Calculated properties

- In₃AsO₇ (space group C222₁, #20): DFT-r2SCAN average volume per atom 11.4 Å³/atom
- RhNi₃La₄ (space group Pmm2, #25): MS2 average volume per atom 22.2 Å³/atom
- Cu₅Pt₅Sr₂ (space group Pmmm, #47): DFT-r2SCAN average volume per atom 17.0 Å³/atom
- Ca2Mg2P3 (space group C2/m): DFT-r2SCAN average volume per atom 21.7 Å³/atom
- SnMn₂₄Si₇O₃₂F₁₆ (space group Cm, #8): r2SCAN+U average volume per atom 12.2 Å³/atom
- Co₃Mn₂Si (space group Cmmm, #65): DFT-r2SCAN average volume per atom 11.1 Å³/atom
- NbCuAl2 (space group P4/mmm): DFT-r2SCAN average volume per atom 14.8 Å³/atom
- Y16Zn7CrS32 (space group P-43m): r2SCANh average volume per atom 23.7 Å³/atom
- ZrHfO₄ (space group Cmmm, #65): HSEsol average volume per atom 12.4 Å³/atom
- Ta₂C (space group Pbcn, #60): DFT-r2SCAN average volume per atom 13.8 Å³/atom [experiment: Ta2C (P-3m1): volume = 13.77 Å³/atom (293 K, diffraction)]
- Ga₃Pd₂Ba (space group P6/mmm, #191): DFT-r2SCAN average volume per atom 19.8 Å³/atom
- 1T-TiSeS: r2SCAN+D4 average volume per atom 20.9 Å³/atom